{"formula": "AlPtV6", "sg": "Pm-3", "xc": "r2SCAN+SOC", "mean density of states in a window of roughly ±0.2 eV centred on EF [states/eV per atom]": 1.123}
{"formula": "Mo2O8Zr", "sg": "P-3m1", "xc": "MACE-MPA-0+D3(BJ) (machine-learned potential)", "volume per atom [A^3/atom]": 17.4, "experimental value": "Mo2O8Zr (C2/c): volume 13.00 Å³/atom (diffraction)"}